formula, space group, system, experiment, method, remark, result
Rb2SnF6 (rubidium hexafluorostannate), P-3m1, "(10-10) surface plane, 10.7 Å film", -, PET-MAD-S 1.6 (machine-learned potential), -, E_surf 0.25 J/m²
In3P2As, P3m1, "(11-20) surface plane, 8.4 Å film", -, HSE06@PBE, -, ionisation energy 5.49 eV
B1 magnesium sulphide, -, -, volume 17.61 Å³/atom (diffraction), PBE, -, average volume per atom 17.9 Å³/atom
Ru2HgSi (ruthenium mercury silicide), P4/mmm, "neutral point defect Ru_Si, 32-atom cell", -, PBE, doubtful, D(E) averaged from about 0.4 eV below to about 0.4 eV above EF 0.990 states/eV per atom
ScTaC2 (scandium tantalum carbide), R-3m, -, -, PBEsol, -, D(E) averaged from about 0.2 eV below to about 0.2 eV above EF 0.149 states/eV per atom; VRH shear modulus G 183.1 GPa; aggregate Young's modulus Y (VRH) 440.2 GPa; C11 498.3 GPa; C12 120.3 GPa; C13 131.8 GPa
ordered Sn0.0625Ge0.0625Si0.875, P-42m, "neutral point defect Li_i, 32-atom cell, from the pure elements", -, PBEsol, -, defect formation energy -0.01 eV
MgSn4GeO6, -, sheet, -, HSE06, doubtful, electron affinity 2.50 eV
Y4Bi3Sb (yttrium bismuth antimonide), Pm-3m, -, -, PBE, -, density 7.335 g/cc; nearest-neighbor distance averaged over all atoms 3.150 Å; a-axis length 6.300 Å; average distance from Bi to its 6 nearest neighbors 3.150 Å; average distance from Sb to its 6 nearest neighbors 3.150 Å
MoRu3, P63/mmc, "(0001) surface, 10.7 Å film", -, PBE, -, D(E) averaged from about 0.2 eV below to about 0.2 eV above EF 0.984 states/eV per atom
ordered Hf0.5Ti0.5N, P4/mmm, "(110) surface plane, 6.5 Å film", -, PBE, -, D(E) averaged from about 0.2 eV below to about 0.2 eV above EF 0.408 states/eV per atom
ordered TlAlPSb0.5As0.5, Pm, -, -, PBEsol, -, D(E) averaged from about 0.4 eV below to about 0.4 eV above EF 0.146 states/eV per atom; mixing enthalpy with respect to P3m1 TlAlPAs and P3m1 TlAlPSb 7.035 meV atom⁻¹
MoN, P63/mmc, "(10-10) surface, 7.4 Å film", -, BLYP, doubtful: it includes the strain energy of another functional's geometry, E_surf 1.57 J/m²
InAlS3 (indium aluminum sulfide), R-3, "(10-10) surface plane, 3.7 Å film", -, PBE, -, nearest-neighbor distance averaged over all atoms 2.348 Å; slab thickness between the outermost nuclei 2.647 Å; shortest interatomic distance 2.255 Å
ordered MgSn0.5Si0.5N2, I-4, -, -, PBE+D3, -, average electron effective mass 0.25 m_e
ordered Ta0.5Nb0.5P, Pc, -, -, r2SCAN, -, a-axis length 4.712 Å; cell length b 4.712 Å; lattice constant c 6.176 Å
r-Al2Ti, -, "neutral point defect Ti_Al (next to 8 Al and 4 Ti), 24-atom cell, Al-rich", -, SCAN, doubtful: it includes the strain energy of another functional's geometry, defect formation energy 1.86 eV